[PBEsol] hexagonal iron monogermanide: unit cell dimension a = 4.899 angstrom, lattice parameter c = 3.988 angstrom; vs experiment: a = 4.997 Å (hexagonal)
[MS2] thiospinel CuRh2S4: speed of sound for longitudinal waves = 5.30 km s⁻¹, transverse sound velocity = 2.32 km s⁻¹, Debye temperature (Θ_D) = 303 K
[MS2] Ag2GeS3 (Cmc21): formation energy per atom = -0.19 eV atom⁻¹; vs experiment: formation enthalpy -198 kJ/mol (298 K, EMF)
[PET-OMat (a learned potential that was trained on PBE), at its own relaxed structure and not DFT's] silicon(IV) iodide (SiI4) (Pa-3, no. 205): V/N = 56.9 Å³ per atom; vs experiment: volume 42.98 Å³/atom (diffraction)
[MS2] anglesite (plumbous sulfate): calculated electronic band gap = 4.34 eV
[PBE0] alpha-cuprous azide: V/N = 18.2 Å³ per atom
[r2SCAN+D3] zircon-type holmium(III) phosphate: unit cell dimension a = 6.839 angstrom, lattice parameter c = 5.984 angstrom; vs experiment: a = 6.877, c = 6.018 Å (xenotime, single crystal, single-crystal X-ray diffraction)
[vdW-DF3-opt2] fluorite CdF2 (Fm-3m): calculated electronic band gap = 2.91 eV; vs experiment: band gap 8.0 eV (approximate)
[MS2] α-calcium difluoride: unit cell dimension a = 5.448 angstrom; vs experiment: a = 5.45 Å
[LAK] NaAl11O17 (P63/mmc): elastic stiffness c33 = 278 GPa, elastic stiffness c44 = 41.4 GPa, elastic stiffness c66 = 107 GPa; vs experiment: C33 245 GPa (beta alumina, single crystal, inelastic neutron scattering), C44 50 GPa (beta alumina, single crystal, inelastic neutron scattering), C66 108 GPa (beta alumina, single crystal, optical interferometry)
[PBE0] Ba2HgS5 (Pnma, no. 62): calculated minimum vertical gap between the valence and conduction bands = 3.44 eV
[AM05] NbPt3 (P21/m): formation energy per atom = -0.69 eV atom⁻¹
[RPBE] tetragonal potassium azide (I4/mcm, no. 140): static dielectric constant = 8.1; vs experiment: static permittivity 6.9
[PBE] wulfenite (PbMoO4) (I41/a): calculated electronic band gap = 2.83 eV
[vdW-DF-cx] chalcopyrite copper iron disulfide (remark: without LO-TO splitting): maximum zone-center phonon frequency (no LO-TO splitting) = 379 cm^-1
[optB88-vdW] cubic BAs (F-43m): unit cell dimension a = 4.812 angstrom; vs experiment: a = 4.776 Å (zincblende, 298 K)
[r2SCANh] Na3Li(SO4)2·6H2O (R3c, no. 161): calculated electronic band gap = 6.86 eV
[PBE] YAlO3 (Pnma): formation energy per atom = -3.30 eV atom⁻¹; vs experiment: formation enthalpy -1813.4 kJ/mol (perovskite, 298 K)
[RPBE] C15 LaRh2 (Fd-3m, no. 227): V/N = 19.5 Å³ per atom; vs experiment: volume 18.63 Å³/atom (diffraction)
[revPBE+D3] B33 HfPt (Cmcm, no. 63): unit cell dimension a = 3.319 angstrom, b-axis lattice constant = 10.247 angstrom, lattice parameter c = 4.291 angstrom
[vdW-DF3-opt2] B-type samarium sesquioxide: unit cell dimension a = 14.191 angstrom, b-axis lattice constant = 3.612 angstrom, lattice parameter c = 8.848 angstrom, interaxial angle β = 99.83 degrees; vs experiment: a = 14.16, b = 3.621, c = 8.84 Å (powder X-ray diffraction, on the paper's own axes)
[HSE06] β-tripotassium hexafluoroaluminate: calculated minimum vertical gap between the valence and conduction bands = 8.67 eV
[optB88-vdW] hexavanadium tridecaoxide (V6O13) (C2/m, no. 12): formation energy per atom = -2.59 eV atom⁻¹; vs experiment: formation enthalpy -4420 kJ/mol, or -2.41 eV/atom (298 K)
[PBE0] 2H-stannic sulfide (P-3m1, no. 164): formation energy per atom = -0.44 eV atom⁻¹; vs experiment: formation enthalpy -167 kJ/mol, or -0.577 eV/atom (298 K)
[HSE06 with spin-orbit coupling] orthorhombic CsPbBr3 (Pnma), on the r2SCAN+rVV10 structure: calculated electronic band gap = 1.50 eV
[r2SCAN+U, with HSE06's ε∞] pyrophanite (manganese metatitanate): highest zone-centre mode frequency (LO/TO splitting included) = 764 cm^-1
[HSE06+D3] B2 CoAl (Pm-3m): local spin moment on Co = 1.15 Bohr magnetons
[r2SCAN+U] delafossite copper(I) ferrite (R-3m, no. 166) (remark: without LO-TO splitting): maximum zone-center phonon frequency (no LO-TO splitting) = 687 cm^-1; vs experiment: highest zone-centre phonon 692 cm⁻¹ (delafossite 3R rhombohedral, single crystal, 300 K, polarized micro-Raman)
[HSE06+D3] cubic ceric oxide: highest zone-centre mode frequency (LO/TO splitting included) = 602 cm^-1, zone-centre longitudinal optic mode frequency = 602 cm^-1; vs experiment: zone-centre LO phonon 585 cm⁻¹ (F1u mode)
[r2SCAN] pyrite-type silicon diphosphide: unit cell dimension a = 5.724 angstrom; vs experiment: a = 5.704 Å (cubic pyrite-type, powder X-ray diffraction)
[r2SCAN0] brucite (MDH) (remark: of the electrons alone, at long wavelengths): n = 1.54, birefringence δ = 0.0142; vs experiment: refractive index 1.58 (brucite, at 589 nm), size of the birefringence 0.021 (brucite, optically positive)
[r2SCAN, corrected for spin-orbit coupling] zinc blende aluminium antimonide: formation energy per atom = -0.27 eV atom⁻¹; vs experiment: formation enthalpy -50.4 kJ/mol (zincblende, 298.15 K)